La6Sn3O2 (I4/mmm), biaxial ε_∥ = +1.6%, (001) plane
functional: r2SCAN
average DOS within approximately ±0.4 eV of the Fermi level: 0.505 states/eV per atom
energy relative to the unstrained structure: 5.359 meV atom⁻¹
⟨σ_∥⟩ (tension positive): 1.822 GPa

C4Si (R3m), -2.4% uniaxial deformation along [0001]
functional: MEAM (force field)
V/N: 6.7 Å3/atom

NbCo2NiSi5 (P3m1), +1.5% uniaxial deformation along [1-100]
functional: PBEsol
average DOS within approximately ±0.2 eV of the Fermi level: 0.235 states/eV per atom
energy relative to the unstrained structure: 1.862 meV atom⁻¹
uniaxial tensile stress (negative in compression): 3.178 GPa

ZrRuCuAl (F-43m)
functional: TM
heat of formation: -0.41 eV/atom

Fe8Al2Si (C2/m), non-spin-polarized
functional: PBEsol
V/N: 10.6 Å3/atom

HfGeSi2O8 (P3), +1.6% biaxial strain parallel to (0001), zero out-of-plane strain
functional: PBEsol
electron band mass: 0.67 m0

Ba4Bi2S (I4/mmm), under 1.5 GPa pressure
functional: HSE06
theoretical energy band gap: 1.07 eV

SnHfS3Te (P3m1)
functional: r2SCAN+rVV10
average DOS within approximately ±0.2 eV of the Fermi level: 0.217 states/eV per atom

Cd2Hg4S3Se3 (P3m1), biaxial ε_∥ = +1.2%, (0001) plane
functional: r2SCAN0
theoretical direct gap E_g,dir: 1.186 eV

Si3C4 (C2/m)
functional: rMS-RPBEl
remark: doubtful: it includes the strain energy of another functional's geometry
heat of formation: 0.14 eV/atom

COSe (R3m), same cell size and shape as COS
functional: HSE06+D3
incompressibility: 9 GPa

W2Mo3N5 (P-6m2)
functional: LDA
average DOS within approximately ±0.2 eV of the Fermi level: 0.591 states/eV per atom

ZrRuFeSn (P42/mmc)
functional: HSE06
theoretical energy band gap: 1.14 eV

Ir4Rh4Zn4MgAl3 (P-42m)
functional: HSE06
heat of formation: -0.78 eV/atom

In4GaB2P7 (Imm2), same cell size and shape as In4GaB2As7
functional: PBEsol
theoretical direct gap E_g,dir: 0.243 eV

ScCr8CoSi2 (I41/amd)
functional: PBE
V/N: 12.9 Å3/atom

Cd3N2 (R-3c)
functional: r2SCAN
V/N: 15.8 Å3/atom

ZnCuAl4O8 (F-43m), under 2 GPa pressure
functional: r2SCAN
theoretical energy band gap: 0.00 eV

Zr4WC4 (I4/m)
functional: MS1
heat of formation: -0.67 eV/atom

alpha-CdSO4
functional: LDA
remark: doubtful: it includes the strain energy of another functional's geometry
heat of formation: -1.68 eV/atom
lab value: formation enthalpy = -933.2 kJ/mol (powder, standard thermochemical table)

Sr2Zn3Ga4Sn (P-4m2)
functional: PET-MAD-S 1.6 (machine-learned potential)
heat of formation: -0.41 eV/atom

ordered LiCl0.5I0.25Br0.25 (I-4)
functional: PET-OMAD-S+D3(BJ) (machine-learned potential)
remark: without LO-TO splitting
ω_max(Γ): 412 cm^-1

HfIr5Al4 (P4/mmm), +2.25% uniaxial deformation along [001]
functional: PET-OMat-S (machine-learned potential)
energy relative to the unstrained structure: 6.193 meV atom⁻¹
uniaxial tensile stress (negative in compression): 6.069 GPa

SnGe2SiO8 (Cmmm)
functional: PBEsol
theoretical direct gap E_g,dir: 1.785 eV